cubic RuTeSe [P213, #198] / DFT-HSE06 / theoretical bandgap: 1.20 eV
Li2TeCl6 [P-31m] / r²SCAN+rVV10 / modulus of rigidity (G): 10 GPa / Young's modulus (Y): 25 GPa
Ba3IrN3 [P63/m], (0001) surface / DFT-r2SCAN / workfunction: 2.50 eV
orthorhombic strontium cerium sulfide Sr3CeS7 [Imm2, #44] / r²SCAN+rVV10 / B_0: 54 GPa
cubic barium cerium platinum oxide Ba2CePtO6 [Fm-3m, #225] / DFT-r2SCAN / average volume per atom: 15.0 Å³ per atom [experiment: volume 14.86 Å³/atom (diffraction)]
paraelectric Nb2Bi2PbO9 / an optimally tuned hybrid (PBE-based) / tuned amount of Fock exchange in the short range: 17.5 % / spread of the Wannier function used for tuning: 2.22 Å²
monoclinic scandium titanium oxide Sc2Ti2O7 [C2/m, #12] / the Bethe-Salpeter equation (on r²SCAN's bands) / S_1 exciton binding energy (BSE): 1.373 eV / singlet–triplet energy gap ΔE_ST: 178.8 meV / energy of the first non-dark singlet exciton relative to the lowest singlet: 0.000 meV
stannite CdCu2SiTe4 [I-42m, #121] / Boltzmann equation in r²SCAN / coherence fraction κ_C/(κ_P + κ_C) at 300 K from r2SCAN BTE calculations: 1.96 % / ratio of maximum to minimum directional lattice thermal conductivity at 300 K from the Boltzmann transport equation with the r2SCAN functional: 1.28 / minimum over directions of the r2SCAN lattice thermal conductivity (LTC) at 300 K: 4.12 W/mK / average relative linewidth ⟨Γ/ω⟩ at 300 K from the r2SCAN phonon Boltzmann equation: 1.50 % / directionally averaged lattice thermal conductivity κ_L at 300 K from the r2SCAN phonon BTE: 4.89 W/mK